Computed values

SevenNet-l3i5 (machine-learned potential) predicts that Sr3OTe2 (space group P-3m1) has an average volume per atom of 30.5 Å³/atom.

PBEsol predicts that Au4PdSn3 (space group Pmm2, #25) has an average volume per atom of 21.2 Å³/atom.

PET-OMat-S (machine-learned potential) predicts that In7PAs5Sb (space group R3m) has an average volume per atom of 30.1 Å³/atom.

MACE-MPA-0 (machine-learned potential) gives Be2CdZn2S5 (space group R3m, #160) (biaxially strained by +3% in the (11-20) plane) an average volume per atom of 19.6 Å³/atom.

PBEsol gives Pb3CdSnS5 (space group R3m, #160) (+1% uniaxial deformation along [0001]) an average volume per atom of 24.1 Å³/atom.

PET-OMat-S (machine-learned potential) gives Cr2Mn3Al (space group P4/mmm, #123) an average volume per atom of 11.5 Å³/atom.

HSE06 gives monocalcium aluminate (space group P6322, #182) an average volume per atom of 13.4 Å³/atom. Experiment gives CaAl2O4 (P21/c) a volume of 12.76 Å³/atom (diffraction).

r²SCAN0 predicts that RbKNaAs (space group P63mc) has an average volume per atom of 33.9 Å³/atom.

PBEsol gives Sr2BiF2 (space group I4/mmm, #139) an average volume per atom of 23.2 Å³/atom.

r²SCAN+D3(BJ) predicts that BiInSb2Te6 (space group Cm) has an average volume per atom of 33.0 Å³/atom.

MS1 gives cobalt antimony sulfide (space group Pca21, #29) an average volume per atom of 16.6 Å³/atom. Experimentally, CoSbS (Pmn21) has a volume of 17.15 Å³/atom (diffraction).

MACE-MPA-0 (machine-learned potential) predicts that YAu (space group P63/mmc, #194) has an average volume per atom of 26.5 Å³/atom. Experiment gives YAu (Pm-3m) a volume of 22.54 Å³/atom (diffraction).

PBEsol+D3(BJ) gives Cs2K2Mg4SbAs3 (space group I4mm, #107) (biaxially strained by -0.75% in the (001) plane) an average volume per atom of 28.0 Å³/atom.

TPSS gives perovskite potassium trifluorozincate (at 5 gigapascals) an average volume per atom of 13.0 Å³/atom. Experiment gives KZnF3 (Pm-3m) at ambient pressure a volume of 13.29 Å³/atom (diffraction).

PBEsol predicts that Sr2LuAsO6 (space group Fm-3m) has an average volume per atom of 12.7 Å³/atom.

vdW-DF-cx predicts that Pt2Cu2AsPS4 (space group Cm) has an average volume per atom of 17.1 Å³/atom.

PET-OMat-S+D3(BJ) (machine-learned potential) predicts that Sc2SSe2 (space group Immm, #71) (biaxially strained by -1.5% in the (001) plane) has an average volume per atom of 21.8 Å³/atom.

HSE06 predicts that Cu2HgZrSe2Te2 (space group Fmm2, #42) has an average volume per atom of 27.6 Å³/atom.

HSE06 gives MgHgZn2Se4 (space group P-4m2, #115) (biaxially strained by -4.5% in the (001) plane) an average volume per atom of 24.5 Å³/atom.

SevenNet-l3i5 (machine-learned potential) predicts that Mg2SnGeSe6 (space group R3, #146) has an average volume per atom of 24.4 Å³/atom.

AM05 predicts that Ta2V3Cr (space group R-3m, #166) has an average volume per atom of 14.4 Å³/atom.

PBEsol gives LuTaN2O (space group Ima2) an average volume per atom of 12.0 Å³/atom.

PBEsol predicts that MgSc2ZrN4 (space group I-42m, #121) has an average volume per atom of 14.2 Å³/atom.

PET-OMat-S (machine-learned potential) predicts that dicobalt boride (space group I4/mcm, #140) (at 8 gigapascals) has an average volume per atom of 8.4 Å³/atom. Experiment gives Co2B (I4/mcm) at ambient pressure a volume of 8.85 Å³/atom (diffraction).

PET-OMat-S (machine-learned potential) predicts that In2Al2NSb3 (space group Pmm2, #25) has an average volume per atom of 26.4 Å³/atom.

r²SCAN predicts that rocksalt zirconium mononitride (space group Fm-3m, #225) has an average volume per atom of 12.1 Å³/atom. Experiment gives it a volume of 11.99 Å³/atom (diffraction).

PBEsol predicts that Sc2InAlN4 (space group P3m1, #156) (at 8 gigapascals) has an average volume per atom of 12.3 Å³/atom.

optB88-vdW gives Ba3Sr4O7 (space group Immm) (-1.2% uniaxial strain along [001]) an average volume per atom of 19.5 Å³/atom.

HSE06 predicts that NiIn2 (space group Fm-3m, #225) has an average volume per atom of 19.5 Å³/atom.

PET-OMAD-S (machine-learned potential) predicts that TiGeSi (space group Fdd2) has an average volume per atom of 14.6 Å³/atom.

PET-OMat-S (machine-learned potential) gives HfGe4SiN8 (space group R3m, #160) an average volume per atom of 10.6 Å³/atom.

HISS gives SnSiGe2 (space group Pmm2, #25) an average volume per atom of 24.5 Å³/atom.